Crystal & Symmetry & Case & Functional & Calculated bandgap energy [eV] & measured \\
\hline
tetragonal Cs2 F4 Pd1 & P4/mmm & - & r2SCAN+rVV10 & 2.3 & - \\
rhombohedral Lu1 O2 Rb1 & R$\bar{3}$m & - & HSE06 hybrid DFT & 5.0 & - \\
tetragonal K1 Mn1 Sb1 & P4/nmm & - & r2SCAN+rVV10 & 1.2 & - \\
orthorhombic CaHfO$_{3}$ & - & - & GW (G0W0 from r2SCAN) & 6.9 & - \\
GeAsSe & P-3m1 & - & HSE06 hybrid DFT & 0.0 & - \\
monoclinic B2 H2 O7 P2 & C2 & - & HSE06 hybrid DFT & 8.0 & - \\
Al3BS6 & P1 & - & HSE06 hybrid DFT & 3.9 & - \\
tetragonal Mg1 O6 Sr2 W1 & I4/m & start: r²SCAN & GW (G0W0 from r2SCAN) & 5.0 & optical gap = 3.6 eV (at room temperature, from the onset of optical absorption) \\
Al2SeS2 & Cc & - & HSE06 hybrid DFT & 3.1 & - \\
triclinic BeCO$_{3}$·H$_{2}$O & P1 & - & DD-r2SCANH & 10.5 & - \\
tetragonal F2 H1 K1 Mg1 & P4mm & - & HSE06 hybrid DFT & 5.4 & - \\
triclinic Nb1 O5 P1 & P1 & - & r2SCAN meta-GGA & 2.4 & - \\